Within HSE06, MnRu₅Sn₆ [C2/m] is found to have a density of states within about 0.4 eV of the Fermi level of 0.342 states/eV per atom, a spin polarisation near the Fermi level of -26.37 % and a largest spin moment on one atom of 4.108 μB.

Pb₂Hg₃SeTe₄ [I4mm] was studied in PBEsol, where its density of states within about 0.2 eV of the Fermi level equals 0.374 states/eV per atom.

Experimentally, Sb2S3 (Pnma) has a band gap of 1.7 eV (orthorhombic stibnite, single crystal, optical absorption). orthorhombic Sb₂S₃ was studied in sX-LDA, where its calculated band gap equals 1.49 eV.

TiP [Fm-3m] was studied in PBEsol, where its bulk modulus equals 149 GPa.

Within r2SCAN, CaPdMg6 [P4/mmm] is found to have a formation energy of -0.10 eV/atom.

Within HISS, MgAlAsSe [R3m] is found to have a calculated band gap of 3.03 eV.

Within LDA, Co7Al [Fm-3m] (-0.8% biaxial strain in the (001) plane) is found to have a magnetic moment of 1.15 μB/atom.

Within HSE06, MnCoB₂ [Pmc2₁] (P = 6 GPa) (remark: doubtful: the cell isn't fully relaxed) is found to have a density of states within about 0.2 eV of the Fermi level of 0.231 states/eV per atom, a spin polarisation near the Fermi level of -19.30 % and a largest spin moment on one atom of 3.324 μB.